formula & symmetry & theory & mean atomic volume [Å³/atom] & experiment \\
\hline
Nb$_7$Ga & Im-3m & PBE & 17.8 & - \\
KPd$_4$F$_4$ & Cmmm & r²SCAN & 15.0 & - \\
CdGaAlTe$_4$ & I-4 & r²SCAN & 32.7 & - \\
BaPb$_2$F$_6$ & P-62c & HSEsol & 15.8 & - \\
EuZr2NbN4 & P63/mmc & r²SCAN & 12.5 & - \\
CsNaThF$_6$ & Cc & r²SCAN & 18.3 & - \\
RbCu$_3$O$_2$ & C2/c & PBEsol & 20.3 & - \\
Li$_2$ScVSn$_2$ & P-3m1 & r²SCAN & 18.6 & - \\
Li$_7$AlSi$_2$ & P2$_1$/m & PBE & 14.8 & - \\
KAu$_5$ & P6/mmm & r²SCAN & 21.4 & volume = 20.75 Å³/atom (diffraction) \\
Cs$_2$InGaBr$_6$ & Fm-3m & r²SCAN & 35.5 & - \\
Li$_5$Pd$_6$In$_5$ & R-3m & r2SCAN+rVV10 & 16.0 & - \\